Compound  Space group  Case  experimental value  Method  Remark  Result
rhombohedral Bi8Te3  No. 166  under biaxial strain of -1% in the (0001) plane  -  r²SCAN  -  volume 36.0 Å³/atom
Mg2PN3  Cmc21  +1.5% uniaxial strain along [001]  unstrained Mg2PN3 (Cmc21): band gap = 5.0 eV (powder, diffuse reflectance)  r²SCAN  -  computed band gap 4.34 eV
hexagonal BaHgSi  No. 194  -  -  HSE12  -  density of states within about 0.2 eV of the Fermi level 0.122 states/eV per atom
trigonal GeSi2  No. 164  under biaxial strain of -2.4% in the (0001) plane  -  r2SCAN0  -  computed band gap 1.41 eV
K6OSe2  P-3m1  +3% shear strain between [1-100] and [0001]  -  MACE-MPA-0 (machine-learned potential)  -  energy relative to the unstrained cell 1.047 meV/atom; shear stress 0.371 GPa
orthorhombic CH3SiNO  No. 62  -  -  PBEsol+D3(BJ)  -  volume 11.0 Å³/atom
PbF4  C2/c  -  PbF4 (I4/mmm): formation enthalpy = -225.1 kcal/mol (single crystal, 298 K)  rev-vdW-DF2  -  energy of formation -1.87 eV/atom
orthorhombic Cd4S2SeTe  No. 25  -  -  r²SCAN  -  volume 28.6 Å³/atom
ZrMoSi2C4  P3m1  P3m1 order with 20% unlike pairs  -  HSE06  doubtful: it includes the strain energy of another functional's geometry  energy relative to the P3m1 order with 40% unlike pairs -96.83 meV/atom
monoclinic CuCoP2O7  No. 5  at a pressure of 8 GPa  -  PBEsol  -  computed band gap 0.00 eV
orthorhombic WAs  No. 62  -  -  HSE06  -  density of states within about 0.2 eV of the Fermi level 0.300 states/eV per atom
orthorhombic MnFe2Si3  No. 65  at the lattice parameters of MnFe2Ge3  -  HSE06  -  net moment 1.39 μB/atom
monoclinic PtCuO2  No. 10  -  -  PBEsol  -  mean distance from the Cu site to its 2 nearest neighbours 1.898 Å
tetragonal Mg2Hg2ZnTe5  No. 119  under biaxial strain of -1% in the (001) plane  -  HSE06  -  computed band gap 1.29 eV
MgZn3Se3Te  P3m1  -  -  PET-OMAD-S+D3(BJ) (machine-learned potential)  -  energy of formation -0.65 eV/atom
trigonal HfSn2PtS8  No. 156  under biaxial strain of +3.6% in the (0001) plane  -  TM  -  onset of strong absorption (10 per μm) 1.795 eV; reflectance at 589 nm 34.52 %; refractive index at 589 nm 3.606; extinction coefficient at 589 nm 0.902; refractive index at 193 nm 2.296; extinction coefficient at 193 nm 1.861
Ti3Si  Fm-3m  -  -  LDA (VWN)  doubtful: the smearing may have much effect on the result  density of states within about 0.2 eV of the Fermi level 1.722 states/eV per atom; spin polarisation near the Fermi level -4.61 %; largest spin moment on one atom 0.160 μB
rhombohedral B2PAs  No. 160  -  -  GFN1-xTB (tight binding)  -  mean electron mass 0.40 m_e
orthorhombic BaMg6Cu2Au2  No. 38  -  -  r²SCAN  -  energy of formation -0.31 eV/atom
trigonal Cs3H2F  No. 164  -  -  r²SCAN  -  energy of formation -1.13 eV/atom
monoclinic MgZrGa6  No. 12  ordered C2/m structure  -  r²SCAN  -  volume 17.2 Å³/atom
rhombohedral Ir3RuTe8  No. 148  -  -  PBEsol+DMFT  -  largest lasting moment of a d shell in the paramagnet 0.133 μB; largest instantaneous moment of a d shell 1.310 μB; mass enhancement of the quasiparticles 1.026
tetragonal NaAgZn2F6  No. 123  -  -  rSCAN  doubtful: it includes the strain energy of another functional's geometry  energy of formation -2.34 eV/atom
monoclinic Zr4C2NO  No. 10  -  -  SevenNet-l3i5 (machine-learned potential)  -  volume 12.7 Å³/atom
Au4Ag  I4/m  -  -  SOGGA  -  energy of formation -0.03 eV/atom
ReCo2Ge  Fm-3m  on the lattice of MnCo2Ge  -  PBEsol+DMFT  -  largest lasting moment of a d shell in the paramagnet 0.345 μB; largest instantaneous moment of a d shell 1.410 μB; mass enhancement of the quasiparticles 1.368
triclinic Mg2Cd4Se5S  No. 1  -  -  PET-OMat-S (machine-learned potential)  -  volume 28.2 Å³/atom
Ag2SiS3  Cmc21  -  -  PBEsol+D3(BJ)  -  computed smallest direct gap 1.602 eV
orthorhombic Sc2Ti2BiSb  No. 63  -  -  r²SCAN  -  density of states within about 0.4 eV of the Fermi level 1.064 states/eV per atom; energy relative to the I4mm order 3.143 meV/atom
rhombohedral MgZn4SSe4  No. 160  under biaxial strain of -1.5% in the (10-10) plane  -  r²SCAN  -  lattice constant c 48.46 Å; density 4.714 g/cm³; mean distance to the nearest neighbour 2.411 Å; shortest distance from Se to its first shell of neighbours 2.430 Å; longest distance from Se to its first shell of neighbours 2.544 Å; strain normal to the (10-10) plane 1.285 %
TaTiW2  Fm-3m  -  -  PBEsol+DMFT  -  largest lasting moment of a d shell in the paramagnet 0.137 μB; largest instantaneous moment of a d shell 1.586 μB; mass enhancement of the quasiparticles 1.041
monoclinic Ag5Ni3  No. 10  -  -  r²SCAN  -  volume 14.6 Å³/atom